lanthanum dicarbide [No. 69]; HSE06; mean atomic volume 17.0 Å3/atom [expt.: LaC2 (I4/mmm): volume = 16.95 Å³/atom (diffraction)]
WMo2S4Te2 [No. 8], under uniaxial strain of -1% in the [010] direction; rVV10 (remark: without LO-TO splitting); highest phonon wavenumber at q = 0 (without LO–TO splitting) 404 cm⁻¹
Pb4MgS5 [No. 166], under 1 GPa; r2SCAN (remark: without LO-TO splitting); highest phonon wavenumber at q = 0 (without LO–TO splitting) 289 cm⁻¹
Sc2Co4BCSi2 [Amm2]; BLYP; E_f -0.49 eV atom⁻¹
lithium hexafluoroniobate [No. 12]; DD-PBE0+SOC; calculated electronic band gap 10.81 eV
MgHgS2 [No. 26]; r2SCAN; hole effective mass (harmonic mean over directions) 0.567 m₀; structural energy difference relative to the P-4m2 form -1.78 meV/atom
MgLi2SiTe4 [No. 121]; r2SCAN+SOC; mean atomic volume 30.4 Å3/atom
ScNb2Ru3 [No. 123]; HSE06 (remark: doubtful: it includes the strain energy of another functional's geometry); E_f -0.61 eV atom⁻¹
Ga4SnSb2Te [No. 121]; PET-OMAD-S (machine-learned potential); lowest q = 0 optical phonon frequency ν_opt (minus sign if imaginary) 51.15 cm⁻¹; lattice thermal conductivity (κ_xx + κ_yy + κ_zz)/3 at room temperature 10.85 W/mK; lattice thermal conductivity κ_⊥ (normal to c) at room temperature 11.28 W/mK; c-axis lattice thermal conductivity at room temperature 9.969 W/mK; isotropic average of the lattice thermal conductivity tensor at room temperature in the absence of isotopic disorder 11.01 W/mK
MgCdZn2S4 [No. 121], under uniaxial strain of +0.75% in the [110] direction; r2SCAN; ⟨ε_⊥⟩ -0.233 %
ZrAlSb2 [Amm2]; SCAN (remark: doubtful: it includes the strain energy of another functional's geometry); E_f -0.48 eV atom⁻¹
HgSnS [No. 156]; SCAN+rVV10; mean atomic volume 26.4 Å3/atom
Mn3Ge [I4/mmm], -1% biaxial strain in the (100) plane; PBEsol (remark: not the ground state); mean atomic volume 11.4 Å3/atom
Ir2CoNiGe8 [No. 139]; PET-OMat-S (machine-learned potential); isotropic shear modulus μ (Hill approximation) 28.41 GPa; VRH Young's modulus 79.39 GPa; ω_max(Γ) of the simulation cell 244.5 cm⁻¹; ΔE_mix vs. P4/mmm IrCoGe4 and P4/mmm IrNiGe4 -2.195 meV/atom; ν (Hill average) 0.397; longitudinal acoustic velocity (polycrystalline average) 4.294 km/s
Ca2NbO4 [No. 139]; MACE-MPA-0 (machine-learned potential); E_f -2.87 eV atom⁻¹
TiNbAu [No. 129], under 16 GPa; HSE06; mean atomic volume 15.8 Å3/atom
tellurobismuthite (bismuth telluride), under uniaxial strain of -1.5% in the [11-20] direction; rVV10; lowest q = 0 optical phonon frequency ν_opt (minus sign if imaginary) 37.93 cm⁻¹
CaNi4GeP2 [No. 123]; PBEsol+DMFT; maximum PM-phase persistent d-shell moment 0.067 μ_B; highest instantaneous on-site magnetic moment of the d electrons 0.977 μ_B; QP mass enhancement 1.281
TaW5 [Cmmm], at 6 GPa; PBEsol; calculated electronic band gap 0.00 eV
LuInV2O8 [No. 82]; BEEF-vdW; Debye temperature (elastic) 406.1 K
Sc4AlN5 [No. 87]; HISS+SOC (remark: doubtful); m_e* 0.31 m₀
rhombohedral barium titanate; r2SCAN; length of lattice vector a 5.680 angstrom; c 6.993 angstrom; mass per unit volume 5.947 g/cc; average nearest-neighbor distance 2.052 angstrom; shortest Ti nearest-neighbour distance 1.871 angstrom; first-shell Ti bond distance (max.) 2.164 angstrom [expt.: a = 5.654, c = 6.954 Å (diffraction); BaTiO3 (phase not stated): density = 5.9 g/cm³ (described as isotropic)]
CaMoAsO6 [P312], on the lattice of BaMoAsO6; r2SCAN; N(E) within ~0.2 eV of E_F 0.323 states/eV per atom
CdZn5S6 [No. 115]; r2SCAN (remark: without LO-TO splitting); highest phonon wavenumber at q = 0 (without LO–TO splitting) 334 cm⁻¹